DFT results

| Crystal | Space group | Functional | Volume [Å³/atom] | expt. |
|---|---|---|---|---|
| CoCO3 | R-3c | r2SCAN | 9.3 | volume 9.39 Å³/atom (diffraction) |